GGA-PBEsol gives ordered CdSe0.2Te0.8 (I4/mmm) (+2% [110] uniaxial strain) a lattice constant a of 4.227 Å, a c lattice constant of 29.59 Å, a density of 7.234 g cm⁻³, a mean NN distance of 2.890 Å, a min. Cd–1NN distance of 2.789 Å and a distance from Cd to its farthest first-shell neighbor of 3.071 Å. r2SCAN meta-GGA predicts that delafossite LaCuO2 (R-3m) has a lattice constant a of 3.845 Å, a c lattice constant of 16.95 Å, a density of 5.383 g cm⁻³ and a mean NN distance of 1.964 Å. Measurements on it find a = 3.833, c = 17.092 Å (delafossite). GGA-PBE gives YScPb (I4/mmm) (-2.25% equibiaxial strain in (001)) a lattice constant a of 4.393 Å, a c lattice constant of 16.53 Å, a density of 7.104 g cm⁻³, a mean NN distance of 3.126 Å, a min. Y–1NN distance of 3.182 Å and a distance from Y to its farthest first-shell neighbor of 3.620 Å. GGA-PBE gives CsCrP2Te7 (C2) (+1% [100] uniaxial strain) a lattice constant a of 10.31 Å, a lattice constant b of 11.13 Å, a c lattice constant of 7.769 Å, a density of 4.268 g cm⁻³, a mean NN distance of 2.668 Å and a min. Cr–1NN distance of 2.675 Å. GGA-PBEsol predicts that YSc6N7 (R-3m) has a lattice constant a of 3.203 Å, a c lattice constant of 54.92 Å, a density of 4.663 g cm⁻³, a mean NN distance of 2.258 Å, a min. Y–1NN distance of 2.350 Å and a distance from Y to its farthest first-shell neighbor of 2.350 Å. r2SCAN meta-GGA gives TiV2NbSi8 (Pmm2) a lattice constant a of 3.463 Å, a lattice constant b of 3.556 Å, a c lattice constant of 13.38 Å, a density of 4.711 g cm⁻³, a mean NN distance of 2.476 Å and a min. Si–1NN distance of 2.381 Å. rev-vdW-DF2 gives WGeSiO6 (P2) (-1.6% equibiaxial strain in (010)) a lattice constant a of 5.299 Å, a lattice constant b of 5.097 Å, a c lattice constant of 5.719 Å, a density of 4.213 g cm⁻³, a mean NN distance of 1.693 Å and a min. Si–1NN distance of 1.590 Å. PBE+U predicts that MnNiPO5 (C2/c) has a lattice constant a of 7.869 Å, a lattice constant b of 7.515 Å, a c lattice constant of 7.066 Å and a cell angle beta (conventional cell) of 120.5 deg. r²SCAN+D3(BJ) predicts that niobium oxytrichloride (NbOCl3) (P4_2/mnm) (pressure: 4.5 GPa) has a lattice constant a of 10.20 Å, a c lattice constant of 3.760 Å, a density of 3.656 g cm⁻³, a mean NN distance of 2.169 Å, a min. O–1NN distance of 1.897 Å and a distance from O to its farthest first-shell neighbor of 1.897 Å. As measured, NbOCl3 (P42/mnm) at ambient pressure has a density of 3.05 g/cm³. As measured, NbOCl3 (tetragonal, P42/mnm) at ambient pressure has a = 10.87, c = 3.96 Å. GGA-PBEsol gives Ag2NiGeO4 (Pmm2) a lattice constant a of 2.846 Å, a lattice constant b of 3.763 Å, a c lattice constant of 8.729 Å, a density of 7.300 g cm⁻³, a mean NN distance of 2.011 Å and a min. O–1NN distance of 1.849 Å. PBE+U gives LiMnGaF6 (P321) a lattice constant a of 8.787 Å and a c lattice constant of 4.810 Å. Experimentally, it has a = 8.638, c = 4.738 Å (crystal structure determination). DFT-LDA gives Al2B3N2P3 (Cm) (-1.5% [010] uniaxial strain) a lattice constant a of 19.33 Å, a lattice constant b of 2.959 Å, a c lattice constant of 4.113 Å, a density of 2.986 g cm⁻³, a mean NN distance of 1.761 Å and a min. N–1NN distance of 1.490 Å. GGA-PBE gives Sn3Si4Ge7 (R3m) (+1% equibiaxial strain in (0001)) a lattice constant a of 4.186 Å, a c lattice constant of 70.92 Å, a density of 4.521 g cm⁻³, a mean NN distance of 2.484 Å, a min. Ge–1NN distance of 2.415 Å and a distance from Ge to its farthest first-shell neighbor of 2.686 Å. r2SCAN meta-GGA predicts that Ag3Al5 (P4/mmm) (+3% equibiaxial strain in (001)) has a lattice constant a of 4.169 Å, a c lattice constant of 7.887 Å, a density of 5.553 g cm⁻³, a mean NN distance of 2.862 Å, a min. Al–1NN distance of 2.855 Å and a distance from Al to its farthest first-shell neighbor of 2.948 Å. r²SCAN+D3(BJ) predicts that Mo2SSe2Te (Pm) (-2% [010] uniaxial strain) has a lattice constant a of 5.771 Å, a lattice constant b of 3.257 Å, a c lattice constant of 13.24 Å, a density of 6.800 g cm⁻³, a mean NN distance of 2.511 Å and a min. S–1NN distance of 2.410 Å. GGA-PBEsol gives NbW2Si6 (Fmmm) (-2% [001] uniaxial strain) a lattice constant a of 4.561 Å, a lattice constant b of 7.960 Å, a c lattice constant of 13.39 Å, a density of 8.592 g cm⁻³, a mean NN distance of 2.588 Å and a min. W–1NN distance of 2.580 Å.